{"compound": "ZnCaBaSb2", "space_group": "Cmc2_1", "system": "in the BaCaZnBi2 lattice", "method": "r2SCAN", "mean distance to the nearest neighbour [Å]": 3.046, "mean distance from the Sb site to its first shell of neighbours [Å]": 3.146}
{"compound": "PbZn4S2Se3", "space_group": "R3m", "system": "on the lattice of HgZn4S2Se3", "method": "MACE-MPA-0 (machine-learned potential)", "remark": "without LO-TO splitting", "highest zone-center phonon frequency [cm-1]": 343}
{"compound": "BTeF", "space_group": "P3m1", "method": "HSE06+D3(BJ)", "computed band gap [eV]": 2.7}
{"compound": "ScTeSe", "space_group": "P1", "method": "BEEF-vdW", "density of states within about 0.4 eV of the Fermi level [states/eV per atom]": 0.394, "energy of mixing from ScTe2 and ScSe2 in the Immm structure [meV/atom]": 22.02}
{"compound": "AlIrO4", "space_group": "I4_1md", "method": "HSE06", "volume [Å³/atom]": 10}
{"compound": "Cu2GeSSe2", "space_group": "Imm2", "method": "PET-MAD-S 1.6 (machine-learned potential)", "volume [Å³/atom]": 20}
{"compound": "In2Hf2N", "space_group": "R-3m", "method": "rev-vdW-DF2", "volume [Å³/atom]": 19}
{"compound": "1T-HfS2", "space_group": "P-3m1", "system": "-3% uniaxial deformation along [11-20]", "expt.": "unstrained HfS2 (P-3m1): highest zone-centre phonon 336 cm⁻¹ (single crystal, Raman scattering)", "method": "r²SCAN+D3(BJ)", "remark": "without LO-TO splitting", "highest zone-center phonon frequency [cm-1]": 346}
{"compound": "B3PAsSb", "space_group": "Cm", "method": "PBEsol", "longitudinal speed of sound in a polycrystal [km/s]": 7.605, "transverse speed of sound in a polycrystal [km/s]": 4.836, "elastic Debye temperature [K]": 654.3}
{"compound": "NaLa2TaO6", "space_group": "P21/c", "system": "-0.8% biaxial strain in the (010) plane", "method": "PBEsol", "lowest optical phonon at the zone centre (negative if imaginary) [cm⁻¹]": 60.42, "mean electronic relative permittivity": 4.576, "long-wavelength refractive index (mean over directions)": 2.139}
{"compound": "MnPt", "space_group": "Pm-3m", "expt.": "MnPt (P4/mmm): volume 14.66 Å³/atom (diffraction)", "method": "HSE06", "remark": "not the ground state", "volume [Å³/atom]": 15}
{"compound": "BiSbSeTe2", "space_group": "P2/m", "method": "r²SCAN+D3(BJ)", "lattice constant a [Å]": 7.372, "lattice constant b [Å]": 4.246, "lattice constant c [Å]": 10.51, "density [g/cm³]": 6.903, "mean distance to the nearest neighbour [Å]": 2.999, "β of the conventional cell [°]": 103.6}